Calculated properties

With HSE06, we obtain for beta-Bi₂Ti₄O₁₁ a theoretical smallest direct gap of 4.034 eV.
In the lab, MnPd2In (Fm-3m) shows an ordered moment of 4.3 μB (for Mn, by neutron diffraction). Calculations on Heusler MnPd₂In with GGA-PBEsol yield a density of states within about 0.2 eV of the Fermi level of 0.476 states/eV per atom, a mean Fermi velocity of 6.926 10⁵ m/s, a spin polarisation near the Fermi level of -22.39 % and a largest spin moment on one atom of 3.856 μB.